First-principles data

According to HSE06, the trigonal Al3 As1 P2(112̄0) surface (space group P3m1, no. 156) (5.9 Å film) has a VBM depth below vacuum of 6.0 eV.

At the r²SCAN level, Na4SeSO8 (space group F222) shows an average volume per atom of 13 Å³ per atom.

According to r2SCAN+rVV10, the orthorhombic Al3 Hf2(100) surface (space group Fdd2, no. 43) (9.5 Å film) has a vacuum work function of 4.0 eV.

According to PBE, the trigonal Ag1 Au3 In1(112̄0) surface (space group P3m1, no. 156) (6.9 Å film) has a mean nearest-neighbor separation of 2.783 Å, a film thickness (nucleus to nucleus) of 5.014 Å and a minimum interatomic distance of 2.748 Å.

At the WC level, Ba2SrPbF4Cl2I2 (space group Pm) (remark: doubtful: it includes the strain energy of another functional's geometry) shows a heat of formation of -2.8 eV/atom.

At the r2SCAN+rVV10 level, a nanosheet of rhombohedral Sc₂Te₃ (scandium(III) telluride) (space group R3̄m, no. 166) (3 layers) shows a VBM depth below vacuum of 5.5 eV.

Measurements on bulk GeS (Pnma) find a smallest direct gap of 1.6 eV (single crystal, room-temperature absorption). According to HSE06@PBE, a nanosheet of orthorhombic germanium monosulfide (space group Pnma, no. 62) (2 layers) has a calculated lowest direct bandgap of 2.117 eV.

According to LDA, the (110) surface of TiGeSi (space group F222) (4.3 Å film) has a DOS near E_F (about ±0.2 eV) of 0.553 states/eV per atom.

According to r2SCAN+D3(BJ), a nanosheet of trigonal Cd1 Ge1 I6 (space group P312, no. 149) (2 layers) has an E_vac − E_CBM of 6.0 eV.

At the r²SCAN level, the tetragonal silver indium selenide(110) surface (8.6 Å film) shows a mean nearest-neighbor separation of 2.565 Å, a film thickness (nucleus to nucleus) of 7.506 Å and a minimum interatomic distance of 2.495 Å.

According to PBE+D3(BJ), ZrTe2 (space group P-3m1) has an average volume per atom of 28 Å³ per atom.

At the LDA level, the point defect Ga_P (q = 0) in wurtzite gallium phosphide (space group P6₃mc, no. 186) (36-atom cell) shows a mean outward NN displacement Δr around the defect of 0.058 Å and a largest host-atom relaxation distance of 0.091 Å.